* ZnGa₂Se₃Te (C2): vdW-DF-cx computed VBM–CBM gap 0.92 eV
* (010) Pd₂NiTe₂ surface (Ibam), 22.5 Å thick film: HISS computed VBM–CBM gap 0.00 eV
* Ho₂SbO₂ (I4/mmm): HSE06 computed VBM–CBM gap 0.00 eV
* (112̄0) Mg₄Pt₂PdAg surface (R3̄m), 9.0 Å thick film: HSE06 computed VBM–CBM gap 0.00 eV
* Pt5Ni7 (C2/m), (001) surface, 5.5 Å film: PBEsol computed VBM–CBM gap 0.00 eV
* (101̄0) 2H delafossite AgAlO₂ surface, 5.0 Å thick film: PBEsol computed VBM–CBM gap 1.21 eV; vs measured: bulk AgAlO2 (orthorhombic β, Pna21): band gap 2.95 eV
* (110) Ba₄GaO surface (Pmn2₁), 12.4 Å thick film: HSE12s computed VBM–CBM gap 0.00 eV
* Ti₄Ru₆Bi₂SbAs (Cm): r²SCAN+rVV10 computed VBM–CBM gap 0.44 eV
* (110) Sr₂AgBi surface (Fm3̄m), 8.4 Å thick film: r²SCAN computed VBM–CBM gap 0.00 eV
* (110) Sc₃Rh₂Al surface (P4/mmm), 6.8 Å thick film: PBEsol computed VBM–CBM gap 0.00 eV
* Mg8La (I4/mmm), (110) surface, 20.3 Å film: HSEsol computed VBM–CBM gap 0.00 eV
* (010) MgBeCd₂Te₄ surface (Cm), 8.8 Å thick film: HSE06 computed VBM–CBM gap 2.71 eV
* Ta₂Pt₂AlIn (P4̄m2): r²SCAN+SOC computed VBM–CBM gap 0.94 eV
* ZnCd₅B₂P₂O₁₄ (P1): PBEsol computed VBM–CBM gap 2.35 eV
* Zr₃Co₂Sn₃ (P6̄2m): PBEsol computed VBM–CBM gap 0.00 eV
* (110) Ta₄Nb₅Rh surface (P4/mmm), 9.2 Å thick film: PBEsol computed VBM–CBM gap 0.00 eV
* InBi₃SSeTe₄ (Cm): LDA computed VBM–CBM gap 0.23 eV
* (110) CoSn₄ surface (Ccce), 8.2 Å thick film: HSEsol computed VBM–CBM gap 0.00 eV
* (010) Hf₃Ti₂C₂N₃ surface (Imm2), 4.5 Å thick film: HSE06 computed VBM–CBM gap 0.00 eV
* (100) Ti₃GaC surface (P4/mbm), 8.7 Å thick film: HSE06 computed VBM–CBM gap 0.00 eV
* MgCu₂GeO₄ (I4̄): vdW-DF-C09 computed VBM–CBM gap 0.00 eV
* Sr₂SnSbP (Cm): SOGGA11-X computed VBM–CBM gap 1.90 eV
* delafossite ScAgO₂ (R3̄m): HSE06 computed VBM–CBM gap 3.56 eV; vs measured: optical gap 3.8 eV (powder, diffuse reflectance)
* ZrP₂O₆F₂ (P3̄m1), two-dimensional (2D) nanosheet, 2 layers thick: r²SCAN+D3(BJ) computed VBM–CBM gap 4.87 eV
* (010) Cd₃Zn₂Te₅ surface (Cm), 4.5 Å thick film: HSE06 computed VBM–CBM gap 2.89 eV; vs measured: Zn0.40Cd0.60Te (alloy, F-43m): band gap 1.84 eV (film, 4.5 K, exciton photoluminescence plus binding energy)
* MgGa₂, (0001) slab, film thickness ~10 Å: HSE06 computed VBM–CBM gap 0.00 eV
* AgZn₂GaS₂Se₂ (Cm): HSE06 computed VBM–CBM gap 1.43 eV
* NaLi7O8 (Imm2): HSE06 computed VBM–CBM gap 5.37 eV
* Ac₄CoCl₅ (Immm): HSE06 computed VBM–CBM gap 0.00 eV
* (100) LaRh₂Si₂ surface (I4/mmm), 8.2 Å thick film: HSE06 computed VBM–CBM gap 0.00 eV
* InAl₄AsSbP₃ (Cm): mTASK computed VBM–CBM gap 1.91 eV
* PtAg (R3̄m): TM computed VBM–CBM gap 0.00 eV